Simulation summary

- Gd2In2Se5S [Cm]: r²SCAN0 calculated E_gap 1.88 eV
- CaPtAs2O8 [C2/m], +2% biaxial strain in (001), no Poisson relaxation: r2SCAN calculated E_gap 1.74 eV
- Zr2Al [I4/mcm]: HISS+SOC calculated E_gap 0.00 eV [measured: Zr2Al (phase not stated): band gap = 0 eV (metallic, no gap)]
- β-HgS [F-43m]: HSE06 calculated E_gap 0.24 eV [measured: HgS (F-43m): optical gap = 0.54 eV (film, absorption edge from transmission and reflection)]